Computed values

According to DFT (PBEsol), Tl3VSe4 (space group I-43m) (+1.5% biaxial strain in the (111) plane) has a static dielectric constant of 23.9.
According to DFT (PBEsol), Li₂AgAsS₄ (space group I4̄2m, No. 121) (+1.5% biaxial strain in the (100) plane) has a static dielectric constant of 8.7.
According to DFT (PBEsol), MgGeAsP (space group I2₁2₁2₁, No. 24) (remark: doubtful) has a static dielectric constant of 13.2.
At the DFT (PBEsol) level, Cs2PoCl6 (space group Fm-3m) shows a static dielectric constant of 7.7.
According to SOGGA11, argutite (germanium oxide) has a static dielectric constant of 15.5. Experiment gives it a static permittivity of 14.5 (single crystal, in the basal plane, infrared reflectance).
At the DFT (PBEsol) level, La₂Sc₃In₂N₇ (space group R3m, No. 160) (on the lattice of Y2Sc3In2N7) (remark: doubtful) shows a static dielectric constant of 66.1.
According to DFT (r2SCAN), CsY₂TlSe₄ (space group P6̄m2, No. 187) (+1% uniaxial strain along [0001], other dimensions held) has a static dielectric constant of 14.8.
According to DFT (r2SCAN), CaLa₂HfO₆ (space group R3, No. 146) has a static dielectric constant of 21.0.
According to r²SCAN+D3(BJ)-ATM, Ta₂SbAsO₁₀ (space group P4̄, No. 81) has a static dielectric constant of 18.9.
At the DFT (PBEsol) level, Bi₇SbO₁₂ (space group P1, No. 1) shows a static dielectric constant of 30.2.
At the DFT (PBEsol) level, AgCd₂InS₄ (space group I4̄2m, No. 121) (remark: doubtful) shows a static dielectric constant of 10.7.
According to DFT (r2SCAN), ZnS (space group P3m1) has a static dielectric constant of 8.5. As measured, ZnS (F-43m) has a static permittivity of 8.9 (300 K, oscillator fit to infrared reflectivity).
At the DFT (PBEsol) level, AlSiCN (space group P3m1, No. 156) (+1.2% biaxial strain in the (0001) plane) shows a static dielectric constant of 10.2.
According to DFT (PBEsol), B6Sb5P (space group P31m) (remark: doubtful) has a static dielectric constant of 11.8.
At the DFT (r2SCAN) level, YLuO₄ (space group C2/m, No. 12) shows a static dielectric constant of 11.0.
According to DFT (PBEsol), La₃O₄At (space group P4/mmm, No. 123) has a static dielectric constant of 17.7.